## Ti3MoAl2 (P4/mmm), pressurized to 4 GPa
PET-MAD-S 1.6 (machine-learned potential) results
volume per atom: 15.6 Å³/atom

## Mg3Hg3Se4Te2 (P3m1), pressurized to 3 GPa
DFT-HSE06 results
calculated bandgap: 0.45 eV

## LaAuCuGa2 (P4/nmm), -0.5% biaxial strain in the (001) plane
OFR2 results
calculated bandgap: 0.00 eV

## Hf3FeRh2 (P4/mmm), +1.2% (001) biaxial strain
MACE-MPA-0 (machine-learned potential) results
volume per atom: 16.9 Å³/atom

## La6InGe2 (P-62m)
PET-OMat-S (machine-learned potential) results
G_Hill: 16.03 GPa
E_VRH: 42.81 GPa
elastic modulus C11: 63.85 GPa
elastic modulus C12: 40.09 GPa
elastic modulus C13: 30.73 GPa
elastic modulus C33: 60.80 GPa

## ScTa4Fe5 (P4/mmm)
MACE-MPA-0 (machine-learned potential) results
elastic modulus C44: 71.43 GPa
Poisson's ratio from the Hill-averaged bulk and shear moduli: 0.313
polycrystalline P-wave velocity: 4.836 km s⁻¹
S-wave velocity of the polycrystalline material: 2.523 km s⁻¹
Debye temperature derived from elastic moduli: 345.0 K

## ordered RuNiGe1.5Si0.5 (Pm)
DFT (LDA) results
volume per atom: 13.4 Å³/atom

## Ba2AgSbO6 (I4/m), under uniaxial strain of -1.2% in the [001] direction
DFT-r2SCAN results
volume per atom: 14.5 Å³/atom

## NaCl3 (R-3m), +0.5% uniaxial strain along [1-100]
MS1 results
remark: doubtful: the cells may differ in a second way, such as a distortion that only some of them made, so their differences needn't come from the stated change
calculated bandgap: 2.86 eV

## Fe2CoCuB4 (Imm2)
DFT-PBEsol results
largest Fe–ligand distance in the first coordination shell: 2.160 Å

## ordered HfVSi0.5Ge0.5 (Cmmm)
MACE-MPA-0 (machine-learned potential) results
formation energy from the elements: -0.65 eV per atom

## ferrous sulfide (P-6m2)
DFT-r2SCAN results
remark: not the ground state
calculated bandgap: 0.00 eV
lab value: FeS (P-62c): band gap 0.1 eV (p-type)

## aluminium selenide (Pna2_1), under uniaxial strain of -1.6% in the [100] direction
PET-OMAD-S+D3(BJ) (machine-learned potential) results
volume per atom: 20.5 Å³/atom
lab value: unstrained Al2Se3 (Cc): volume 24.63 Å³/atom (diffraction)

## MnGeF6 (P-1)
PBEsol+U results
magnetic moment per atom: 0.00 μ_B/atom

## BaSr2ZnTe4 (P2/m)
DFT-HSE06 results
remark: doubtful: it includes the strain energy of another functional's geometry
formation energy from the elements: -1.41 eV per atom

## GeSi5 (P3m1), under uniaxial strain of -1.2% in the [11-20] direction
DFT (LDA) results
strain energy per atom: 1.554 meV/atom
axial stress under uniaxial loading (tensile positive): -2.053 GPa